## CaAgP (space group No. 194)
HSE06 hybrid DFT results
volume per atom: 21.0 Å3/atom
experimental value: CaAgP (P-62m): volume = 19.93 Å³/atom (diffraction)

## Cu3PO4 (space group No. 164)
SG4 results
calculated band gap: 0.43 eV

## HfTiSe2Te2 (space group No. 10)
optB88-vdW results
B0: 31 GPa

## Hf2Ir (space group No. 123)
r2SCAN meta-GGA results
calculated band gap: 0.00 eV

## CaNi2P4 (space group No. 139)
DFT (PBEsol) results
second-order elastic constant C33: 163.8 GPa
second-order elastic constant C44: 34.94 GPa
isotropic Poisson ratio (VRH): 0.331
polycrystalline longitudinal sound velocity: 6.565 km/s
shear sound speed (polycrystalline): 3.298 km/s
ΘD (elastic): 435.9 K

## Ag2Ga2S3Te (space group C2), -1.5% biaxial strain in the (010) plane
revPBE0 results
calculated smallest valence-to-conduction band gap at the same k-point: 2.631 eV
energy relative to the unstrained structure: 2.224 meV per atom
average in-plane stress (σxx + σyy)/2 (tensile > 0): -0.986 GPa

## LaCuO (space group P4/nmm)
r2SCAN+D4 results
volume per atom: 19.7 Å3/atom

## Ta2Al (space group No. 189)
r2SCAN+rVV10 results
volume per atom: 17.3 Å3/atom

## AgZn2InO4 (space group I-42m)
r2SCAN+D4+SOC results
remark: doubtful: the gap is so narrow that the bands may be crossed or inverted
calculated smallest valence-to-conduction band gap at the same k-point: 0.024 eV

## Zr3IrZnNiAl3 (space group No. 174)
DFT (PBEsol) results
calculated band gap: 0.00 eV

## rock-salt YN (space group Fm-3m), +1% biaxial strain in the (001) plane
HSE06 hybrid DFT results
calculated band gap: 1.04 eV
experimental value: unstrained YN (Fm-3m): band gap = 1.5 eV

## CsRbNa4Cu2S4 (space group No. 65)
r2SCAN meta-GGA results
calculated band gap: 2.41 eV

## Mo2GaC (space group No. 166), in the unit cell of Cr2GaC
r2SCAN meta-GGA results
average DOS within approximately ±0.2 eV of the Fermi level: 0.849 states/eV per atom
average Fermi velocity: 3.789 10⁵ m/s

## Cs2PdSe2 (space group No. 71)
PET-OMAD-S (machine-learned potential) results
Hill shear modulus: 12.39 GPa
E_Hill: 32.31 GPa
isotropic Poisson ratio (VRH): 0.304
polycrystalline longitudinal sound velocity: 2.788 km/s
shear sound speed (polycrystalline): 1.480 km/s
ΘD (elastic): 156.5 K

## Ir2CuZn (space group No. 99), uniaxially strained by -0.75% along [100]
DFT (PBEsol) results
volume per atom: 13.3 Å3/atom

## beta-Ti3Au (space group No. 223)
N12 results
volume per atom: 16.1 Å3/atom
experimental value: volume = 16.54 Å³/atom (diffraction)